| crystal | symmetry | method | E_f [eV atom⁻¹] | measured |
|---|---|---|---|---|
| CsBa2InPa2O9 | P3m1 | DFT-r2SCAN | -3.18 | - |
| trigonal CaZnPb intermetallic | No. 156 | DFT-r2SCAN | -0.43 | - |
| tetragonal TiZn intermetallic | No. 123 | DFT-r2SCAN | -0.26 | - |
| trigonal LiSbF6 (lithium antimony hexafluoride) | No. 149 | DFT-PBE | -2.48 | - |
| orthorhombic LuZrHgGa2 intermetallic | No. 65 | DFT-r2SCAN | -0.55 | - |
| NaCN | P63mc | DFT-PBE | -0.16 | NaCN (cubic, Fm-3m): formation enthalpy -90 kJ/mol (298 K) |
| monoclinic rubidium cobalt oxide (RbCo2O3) | No. 9 | r2SCAN+U | -1.33 | - |
| tetragonal Cs2Ba(O2)2 | No. 122 | DFT-r2SCAN | -1.49 | - |
| triclinic (PCl3)(BrCl) | No. 1 | HSE06+D3 | -0.55 | - |
| tetragonal zirconium telluride (Zr3Te2) | No. 139 | r2SCAN+D4 | -0.85 | - |
| orthorhombic rhenium manganese germanide (ReMnGe3) | No. 30 | DFT-r2SCAN | 0.05 | - |
| rhombohedral magnesium aluminum tantalum oxide (Mg2AlTaO6) | No. 146 | DFT-PBE | -2.83 | - |
| TeO2 | Fm-3m | r2SCAN+D4 | -0.68 | TeO2 (P43212): formation enthalpy -322.7 kJ/mol, or -1.115 eV/atom (298.15 K) |
| monoclinic ordered K1.5Li0.5PdO3 | No. 12 | DFT-PBE | -1.04 | - |
| tetragonal cesium nickel fluoride (CsNiF4) | No. 85 | r2SCAN+U | -2.35 | - |
| cubic CaTiF6 (calcium fluorotitanate) | No. 225 | DFT-r2SCAN | -3.91 | - |
| cubic cesium rubidium selenide (CsRbSe) | No. 216 | DFT-PBE | -1.06 | - |
| rhombohedral lanthanum lutetium hafnium oxide (La5Lu3Hf8O28) | No. 160 | r2SCANh | -3.77 | - |
| Sm3AgSiS7 | P63 | DFT-r2SCAN | -1.75 | - |
| tetragonal thorium scandium silicide (ThScSi) | No. 139 | DFT-r2SCAN | -0.64 | - |
| CuCoCr4S8 | F-43m | DFT-r2SCAN | -0.91 | - |
| monoclinic Na2CN2 (sodium carbodiimide) | No. 12 | DFT-PBE | -0.45 | - |
| monoclinic Mn2ScO4H | No. 13 | r2SCAN+rVV10 | -2.36 | - |
| Lu6MnTe2 | P-62m | DFT-r2SCAN | -0.63 | - |
| Rb3Mn2Cl7 | I4/mmm | r2SCAN+rVV10 | -2.04 | - |
| tetragonal cesium silver manganese telluride (Cs2AgMnTe4) | No. 119 | r2SCAN+rVV10 | -0.76 | - |
| Ba2RhNbO6 | P-6m2 | DFT-r2SCAN | -2.64 | - |
| orthorhombic AgIn intermetallic | No. 62 | DFT-r2SCAN | -0.03 | - |
| Mg2CoFeO4 | Imma | r2SCAN+U | -2.18 | - |
| orthorhombic Cu2ZnB2S5 | No. 20 | DFT-r2SCAN | -0.53 | - |
| monoclinic cesium tin telluride (Cs2SnTe3) | No. 12 | DFT-r2SCAN | -0.89 | - |
| monoclinic CsOs(PO4)2 | No. 12 | DFT-r2SCAN | -2.02 | - |